Calculated properties

DFT (r2SCAN) predicts that zinc telluride (ZnTe) (P6_3mc) (initial space group P63mc, form 1) has a unit cell dimension a of 4.318 Å, a unit cell dimension c of 21.23 Å, a crystallographic density Dx of 5.611 g/cm3, a mean nearest-neighbour (NN) spacing of 2.645 Å and a smallest separation between any zinc atom and another atom of 2.644 Å. Experiment gives ZnTe (F-43m) a density of 5.6 g/cm³.

HSE06+D3 gives InGaAlTe3 (Cm) ((001)-plane biaxial strain: +2.4%, cell clamped out of plane) a computed minimum direct energy gap of 1.810 eV, a strain energy Es of 5.635 meV/atom and an average in-plane stress (tensile positive) of 1.110 GPa.

r2SCAN+rVV10 gives TeSe2 (C2) a ΔEf of -0.01 eV/atom.

PBEsol+SOC predicts that CuSn2 (Fm-3m) (with the lattice vectors of IrSn2) (remark: doubtful) has a density of states within about 0.2 eV of the Fermi energy of 0.468 states/eV per atom and an average electron speed at the Fermi level of 10.68 10⁵ m/s.

r2SCAN+rVV10 gives Ti6RuGa2 (P-62m) a cell volume per atom of 16.2 Å³/atom.

DFT-PBEsol gives RbKGe2H6 (Pm) a cell volume per atom of 17.0 Å³/atom.

RPA@r2SCAN gives SrRhO6Cl (P312) a ΔEf of -0.63 eV/atom.

DFT-PBEsol predicts that calcite-type indium borate has a computed Eg of 2.91 eV. Measurements on it find a band gap of 5.4 eV (powder).